{"compound": "tetragonal In3P2Sb", "space_group": "I4/mmm", "system": "under 2 GPa", "method": "DFT-PBEsol", "V/N [Å³ per atom]": 22.3}
{"compound": "In5SnSb2AsTe", "space_group": "P1", "system": "+1% biaxial strain in the (001) plane", "method": "PET-OMat-S+D3(BJ) (machine-learned potential)", "V/N [Å³ per atom]": 34.5}
{"compound": "monoclinic AlAsGa2Se3", "space_group": "Cm", "method": "DFT-r2SCAN", "V/N [Å³ per atom]": 24.5}
{"compound": "CaTl2Bi2", "space_group": "P63/mmc", "method": "PET-MAD-S 1.6 (machine-learned potential)", "V/N [Å³ per atom]": 36.1}
{"compound": "monoclinic Co2Ni3Pt2", "space_group": "Cm", "method": "DFT-r2SCAN", "V/N [Å³ per atom]": 12.2}
{"compound": "rhombohedral ordered ZnS0.5Te0.5", "space_group": "R3m", "method": "rev-vdW-DF2", "V/N [Å³ per atom]": 24.7}
{"compound": "tetragonal Ba2O5Sc2", "space_group": "P4/mmm", "method": "MACE-MPA-0 (machine-learned potential)", "V/N [Å³ per atom]": 16.2}
{"compound": "tetragonal Au4Mg3Mn", "space_group": "I4/mmm", "system": "+0.75% isotropic strain within the (001) plane", "method": "SevenNet-0 (machine-learned potential)", "V/N [Å³ per atom]": 17.6}
{"compound": "rock-salt cadmium telluride", "space_group": "Fm-3m", "system": "-0.75% isotropic strain within the (111) plane", "method": "DFT-PBEsol", "V/N [Å³ per atom]": 26.6, "observed": "unstrained CdTe (F-43m): volume 34.01 Å³/atom (diffraction)"}
{"compound": "cubic FeRe7", "space_group": "Fm-3m", "method": "MACE-MPA-0 (machine-learned potential)", "V/N [Å³ per atom]": 14.7}
{"compound": "tetragonal AuSbSn", "space_group": "P4222", "method": "PET-MAD-S 1.6 (machine-learned potential)", "V/N [Å³ per atom]": 26.0}
{"compound": "tetragonal Fe5MnNi2", "space_group": "P42/mmc", "method": "DFT-r2SCAN", "V/N [Å³ per atom]": 11.9}
{"compound": "karelianite (vanadium sesquioxide)", "system": "+1% isotropic strain within the (11-20) plane", "method": "DFT-PBEsol", "remark": "doubtful", "V/N [Å³ per atom]": 9.5, "observed": "unstrained V2O3 (R-3c): volume 9.86 Å³/atom (diffraction)"}
{"compound": "CsCrTe2", "space_group": "R3m", "system": "at 2 GPa", "method": "MACE-MPA-0 (machine-learned potential)", "V/N [Å³ per atom]": 31.7}
{"compound": "LiAgIn2Se4", "space_group": "Fmm2", "method": "SevenNet-0 (machine-learned potential)", "V/N [Å³ per atom]": 27.9}
{"compound": "rhombohedral Ge3PbTe4", "space_group": "R3m", "method": "MS2", "V/N [Å³ per atom]": 28.4}
{"compound": "pyrite-type palladium diselenide", "method": "DFT (LDA)", "V/N [Å³ per atom]": 18.9, "observed": "PdSe2 (Pbca): volume 21.20 Å³/atom (diffraction)"}
{"compound": "monoclinic CaCl4Sn", "space_group": "C2/m", "system": "+3.6% isotropic strain within the (100) plane", "method": "rev-vdW-DF2", "V/N [Å³ per atom]": 29.3}
{"compound": "tetragonal Al2Ca2Cu5", "space_group": "P4/mmm", "method": "DFT-r2SCAN", "V/N [Å³ per atom]": 17.2}
{"compound": "Ca2V3O8", "space_group": "C2/m", "system": "-0.75% biaxial strain in the (001) plane", "method": "DFT-r2SCAN", "V/N [Å³ per atom]": 11.7}
{"compound": "monoclinic ordered Ba0.5Sr0.5AlF5", "space_group": "C2", "method": "DFT-HSE06", "V/N [Å³ per atom]": 15.6}
{"compound": "cubic Ge2In2S7", "space_group": "Fd-3m", "system": "under 8 GPa", "method": "PET-OMAD-S (machine-learned potential)", "V/N [Å³ per atom]": 18.6}
{"compound": "orthorhombic Ir2Ta3V", "space_group": "Fmm2", "method": "HISS", "V/N [Å³ per atom]": 16.6}
{"compound": "triclinic C16H10O4S10", "space_group": "P-1", "method": "HSE06+D3(BJ)", "V/N [Å³ per atom]": 13.2, "observed": "volume 13.41 Å³/atom (110 K, diffraction)"}